Calculated properties

compound & symmetry & case & theory & remark & result & experiment \\
\hline
KHg2InSe4 & I222 & - & PBEsol+D3(BJ) & doubtful: it includes the strain energy of another functional's geometry & formation energy -0.5 eV/atom & - \\
SbAlF$_6$ & No. 148 & - & DFT (PBEsol) & - & elastic constant C33 58.81 GPa; elastic constant C44 38.53 GPa; Poisson's ratio (Hill average) 0.006; longitudinal speed of sound in a polycrystal 3.439 km/s; transverse speed of sound in a polycrystal 2.425 km/s; elastic Debye temperature 323.0 K & - \\
SrNb$_2$O$_6$ & No. 12 & - & AM05 & - & computed smallest direct gap 3.579 eV & SrNb2O6 (P21/c): band gap = 4.18 eV (powder, UV-vis diffuse reflectance absorption edge) \\
PbSnSeS & Pmm2 & +2% biaxial strain in the (100) plane & DFT (PBEsol) & - & energy relative to the unstrained cell 5.952 meV/atom; mean in-plane stress, positive in tension 1.760 GPa & - \\
Ti$_2$Ir & No. 140 & same cell size and shape as Zr$_2$Ir & AM05 & - & density of states within about 0.2 eV of the Fermi level 1.339 states/eV per atom & - \\
Cd5HgS4Se2 & P-3m1 & - & DFT (r2SCAN) & - & formation energy -0.6 eV/atom & - \\
CsRbGeBr$_3$Cl & No. 107 & - & DFT (PBEsol) & - & electron effective mass 0.17 m_e & - \\
Cd$_7$S$_6$Se & No. 160 & - & DFT (r2SCAN) & - & volume 26 Å³/atom & - \\
ordered Mg$_{0.75}$Cd$_{0.25}$O & No. 65 & - & MACE-MPA-0 (machine-learned potential) & - & bulk modulus 139 GPa & - \\
Zn$_2$SnTe$_4$ & No. 82 & - & SevenNet-l3i5+D3(BJ) (machine-learned potential) & without LO-TO splitting & highest zone-center phonon 183 cm-1 & - \\
Y$_2$O$_2$S & No. 15 & same cell size and shape as Bi$_2$O$_2$S & DFT (r2SCAN) & without LO-TO splitting & highest zone-center phonon 494 cm-1 & - \\
Ga2Al3P4As & Imm2 & +2.4% biaxial strain in the (010) plane, other dimensions held & DFT (PBEsol) & - & static dielectric constant 12 & - \\
La$_3$YGePTe$_2$ & No. 6 & - & DFT (r2SCAN) & - & mean distance from La to its 6 nearest neighbours 3.156 Å; mean distance from Y to its 6 nearest neighbours 3.076 Å & - \\
PdAuNiSn & P3m1 & - & SCAN+rVV10 & - & formation energy -0.1 eV/atom & - \\
ZnMoN$_2$ & No. 194 & -1.5% (10-10) biaxial strain & hybrid DFT (HSE06) & - & lattice constant c 10.53 Å; density 8.309 g/cm³; mean distance to the nearest neighbour 2.098 Å; shortest distance from Zn to its first shell of neighbours 2.144 Å; longest distance from Zn to its first shell of neighbours 2.171 Å; strain normal to the (10-10) plane 0.947 % & - \\
CdGa$_2$O$_4$ & No. 111 & - & DFT (LDA) & - & formation energy -1.7 eV/atom & CdGa2O4 (Fd-3m): formation enthalpy = -324.1 kcal/mol (298 K) \\
Sc2TiN & Immm & - & hybrid DFT (HSE06) & - & computed band gap 0.0 eV & - \\
ordered CuAlSe$_{0.5}$S$_{1.5}$ & No. 5 & - & PET-OMAD-S (machine-learned potential) & - & volume 19 Å³/atom & - \\
Zr$_2$Se & No. 164 & - & hybrid DFT (HSE06) & - & formation energy -1.0 eV/atom & - \\
ordered In$_{0.5}$Al$_{0.5}$TiSb$_2$ & No. 160 & - & SevenNet-0 (machine-learned potential) & - & bulk modulus 44 GPa & - \\
SrAg2InGe & Imm2 & - & r2SCAN+SOC & - & density of states within about 0.2 eV of the Fermi level 0.375 states/eV per atom & - \\
B-Ta$_2$O$_5$ & No. 15 & under 6 GPa pressure & DFT (PBEsol) & - & static dielectric constant 31 & Ta2O5 (phase not stated) at ambient pressure: static permittivity = 24 (approximate value) \\
Ga$_7$P$_2$Bi$_4$Sb & No. 160 & - & SG4 & - & density of states within about 0.4 eV of the Fermi level 0.113 states/eV per atom & - \\
BaBi2O4 & C2/m & - & DFT (PBEsol) & without LO-TO splitting & highest zone-center phonon 485 cm-1 & - \\